Computed values

compound & space group & system & method & mean atomic volume [Å3/atom] & experiment \\
\hline
Sr₂ErRh₂ & #71 & - & DFT (r2SCAN) & 26.5 & - \\
NaGdSe₂ & #166 & - & DFT (r2SCAN) & 26.1 & - \\
LuBi(BO₃)₂ & #11 & - & DFT (r2SCAN) & 11.6 & - \\
NiCSe & #198 & ISPIN = 1 & DFT (PBE) & 12.1 & - \\
LiSi₂BO₆ & #5 & - & DFT (r2SCAN) & 10.7 & LiSi2BO6 (P21): volume = 11.12 Å³/atom (diffraction) \\
Ni(NH3)2Cl2 & C2/m & - & r²SCAN+rVV10 & 10.2 & - \\
Ca₂SbN₃ & #12 & - & DFT (r2SCAN) & 13.4 & - \\
Li₃TaS₄ & #215 & - & r²SCAN+rVV10 & 27.0 & - \\
Mn₄NiSiP₄ & #121 & - & DFT (r2SCAN) & 16.2 & - \\
Cs₂SbBr₆ & #166 & - & DFT (r2SCAN) & 36.9 & - \\
K₄MnPd₃F₁₂ & #2 & - & hybrid DFT (HSE06) & 15.4 & - \\
K₃CoO₂ & #136 & - & DFT (r2SCAN) & 21.3 & - \\